cotunnite-type CaH2 [Pnma], (010) surface, 5.4 Å film | DFT-PBE | electron affinity: 1.23 eV
tungsten disulphide [P6$_{3}$/mmc], two-dimensional structure, 3 layers | DFT-PBE | electron affinity: 3.83 eV [observed: WS2 (R3m): electron affinity 3.62 eV (film, 1 layer, inverse photoemission with UPS)]
hafnium dioxide [P4$_{2}$/nmc], (100) slab, 7.2 Å film | HSE06@PBE | electron affinity: 1.54 eV [observed: HfO2 (phase not stated): electron affinity 2.7 eV]
Sc2AlN3 [P-3m1], (10-10) surface, 10.7 Å film | DFT-PBE | electron affinity: 2.95 eV
SnGeSSe [Pmc2$_{1}$], two-dimensional structure, 1 layer | DFT (LDA) (remark: doubtful) | electron affinity: 4.18 eV
Mg3ZnO4 [P3m1], (11-20) surface, 6.4 Å film | DFT (LDA) | electron affinity: 3.33 eV
strontium fluoride [Pnma], (001) slab, 3.7 Å film | DFT-PBEsol | electron affinity: 1.56 eV
K$_{4}$ZnP$_{2}$ [R$\bar{3}$m], (11$\bar{2}$0) slab, 5.7 Å film | DFT-r2SCAN | electron affinity: 1.18 eV
zinc-blende cadmium(II) sulfide [F$\bar{4}$3m], (110) slab, 12.4 Å film | DFT-PBEsol | electron affinity: 4.51 eV [observed: CdS (P63mc): electron affinity 4.5 eV]
SnSSe [P3m1], two-dimensional structure, 5 layers | HSE03 (remark: doubtful) | electron affinity: 5.62 eV
Cs$_{2}$MoTlF$_{6}$ [Fm$\bar{3}$m], (110) slab, 10.1 Å film | DFT-r2SCAN | electron affinity: 2.19 eV
YLuCl6, sheet | RPBE | electron affinity: 2.86 eV
WSeTe [P$\bar{3}$m1], two-dimensional structure, 2 layers | PBE+D3(BJ) | electron affinity: 4.06 eV
zinc-blende aluminum arsenide, (110) slab, 6.0 Å film | DFT-r2SCAN | electron affinity: 4.96 eV [observed: AlAs (F-43m): electron affinity 3.5 eV (300 K)]
SnGeSe$_{4}$, two-dimensional structure | DFT-PBE | electron affinity: 5.55 eV
lithium hydroxide, two-dimensional structure | HSE03 | electron affinity: 1.09 eV